formula, space group, case, functional, remark, result, experiment
trigonal Nb3S5Se, "P3m1, #156", -, r2SCAN+D3(BJ), -, mean atomic volume 20 Å3/atom, -
rhombohedral Mg2Zn2S3Te, "R3m, #160", +1.5% (0001) biaxial strain, SevenNet-l3i5 (machine-learned potential), -, "strain-induced change in total energy 2.939 meV per atom; average in-plane normal stress (+ tensile, − compressive) 1.294 GPa", -
tetragonal BeCd4Te5, "I-4, #82", external pressure of 2 GPa, HSE06, -, calculated lowest direct bandgap 2.079 eV, -
Ba2Pd3Ga, Pmm2, -, r2SCAN+SOC, -, E_f -0.6 eV per atom, -
Ba4SiGeO8, Pmn21, -, rigid-ion Morse (force field), -, mean atomic volume 17 Å3/atom, -
monoclinic CdHg2TeSSe, "P2_1, #4", -, GAM, -, G_VRH 12.85 GPa; Hill-averaged Young's modulus 34.24 GPa; max. Γ phonon freq. (computed cell) 223.5 cm⁻¹; energy relative to the composition-weighted average of CdHg2S2Se and CdHg2Te2Se in their Cmc21 forms 7.794 meV per atom; Voigt-Reuss-Hill Poisson ratio ν_VRH 0.333; longitudinal sound speed in the polycrystalline material 2.844 km/s, -
monoclinic SnPbGe7Si, "Cm, #8", -, PBEsol, -, E_f 0.1 eV per atom, -
tetragonal In2Al5P7, "I-4m2, #119", in the In2Al5As7 lattice, rMS-RPBEl, -, calculated lowest direct bandgap 1.859 eV, -
trigonal Zn2SeCl2, "P-3m1, #164", -, SevenNet-0+D3(BJ) (machine-learned potential), -, mean atomic volume 20 Å3/atom, -
tetragonal CsRbGeBr4, "I4mm, #107", -, HSEsol, -, calculated lowest direct bandgap 1.679 eV, -
delafossite CuInO2, R-3m, +0.5% uniaxial strain along [0001], r2SCAN, -, mean atomic volume 14 Å3/atom, unstrained CuInO2 (R-3m): volume = 13.60 Å³/atom (diffraction)
cubic Pd3In, "Pm-3m, #221", -, sX-LDA, -, DOS within ~0.2 eV of E_F 0.250 states/eV per atom; mean magnitude of the group velocity on the Fermi surface 9.700 10⁵ m/s, -
rhombohedral In2Ga2SbAs3, "R3m, #160", -, PBEsol0, -, calculated lowest direct bandgap 0.578 eV, -
rhombohedral TlHF2, "R-3m, #166", -, PBEsol, -, a 4.250 angstrom; c 14.77 angstrom; mass per unit volume 5.247 g/cm³; mean nearest-neighbour (NN) spacing 1.555 angstrom; Tl–neighbour distance averaged over the 6 closest atoms 2.785 angstrom, -
tetragonal Mg2InGa, "P4/mmm, #123", -, rVV10, -, DOS within ~0.2 eV of E_F 0.437 states/eV per atom, -
tetragonal CsAgH3, "I4/mmm, #139", -, r2SCAN, without LO-TO splitting, top zone-centre optical mode 1771 cm⁻¹, -
cinnabar (HgS), "P3_221, #154", [0001] axis strained uniaxially by +1.5%, evGW0@r2SCAN, -, calculated lowest direct bandgap 2.553 eV, "unstrained HgS (cinnabar (alpha), P3121): band gap = 2.1 eV (direct)"
rhombohedral Cd2Hg2SeTe3, "R3m, #160", -, Stillinger-Weber (force field), -, elastic tensor component C44 16.32 GPa; Voigt-Reuss-Hill Poisson ratio ν_VRH 0.321; longitudinal sound speed in the polycrystalline material 3.138 km/s; S-wave velocity of the polycrystalline material 1.612 km/s; Debye temperature from elastic constants 168.7 K, -
tetragonal MgCdZn2S4, "I-42m, #121", -, r2SCAN, -, "lowest zone-center optical phonon frequency (negative if imaginary) 76.56 cm⁻¹; mean phonon thermal conductivity κ_ph at a temperature of 300 K 11.34 W/mK; κ_L (⊥ c, 300 K) 11.55 W/mK; c-axis κ_lat at 300 K 10.91 W/mK; mean phonon thermal conductivity κ_ph at 300 K, excluding phonon-isotope scattering 11.78 W/mK", -
trigonal IrSF, "P3m1, #156", external pressure of 6 GPa, rVV10, without LO-TO splitting, top zone-centre optical mode 460 cm⁻¹, -
tetragonal HfMoNb2Ge2, "I4mm, #107", -, PET-MAD-S 1.6 (machine-learned potential), without LO-TO splitting, top zone-centre optical mode 296 cm⁻¹, -
tetragonal LaNiSn, "P4/nmm, #129", -, PBEsol, -, lowest zone-center optical phonon frequency (negative if imaginary) 77.98 cm⁻¹, -
Cd4SSe2Te, P-4m2, -, Stillinger-Weber (force field), without LO-TO splitting, top zone-centre optical mode 364 cm⁻¹, -
L12 Ni3Ge, -, -, PET-OMat-S (machine-learned potential), without LO-TO splitting, top zone-centre optical mode 287 cm⁻¹, -
rhombohedral Cs2Na2HgAs2, "R-3m, #166", -, DD-PBE0, -, calculated band gap 1.6 eV, -
tetragonal Sc2HfIn3, "P4/mmm, #123", -, N12, -, mean atomic volume 21 Å3/atom, -
rhombohedral Ba2ZnGe, "R3m, #160", -, PBEsol, -, incompressibility 21 GPa, -
tetragonal YScV2O8, "I-4, #82", +0.75% (001) biaxial strain, r2SCAN, -, calculated lowest direct bandgap 2.921 eV, -
TiCuB, Cmcm, "-2.25% biaxial strain in the (001) plane, other dimensions held", PBEsol, -, "DOS within ~0.2 eV of E_F 0.335 states/eV per atom; strain-induced change in total energy 16.40 meV per atom; average in-plane normal stress (+ tensile, − compressive) -11.60 GPa", -
monoclinic PbO2, "C2/m, #12", external pressure of 6 GPa, N12, doubtful: the gap is so narrow that the bands may be crossed or inverted, calculated band gap 0.0 eV, "PbO2 (β, P42/mnm) at ambient pressure: optical gap = 1.7 eV"
cubic Zn3Cd, "Pm-3m, #221", -, r2SCAN, -, calculated band gap 0.0 eV, -
monoclinic GaIn3As2BiSb, "Cm, #8", -, PET-OMat-S (machine-learned potential), -, G_VRH 21.32 GPa; Hill-averaged Young's modulus 54.47 GPa; Voigt-Reuss-Hill Poisson ratio ν_VRH 0.278; longitudinal sound speed in the polycrystalline material 3.465 km/s; S-wave velocity of the polycrystalline material 1.923 km/s; Debye temperature from elastic constants 200.4 K, -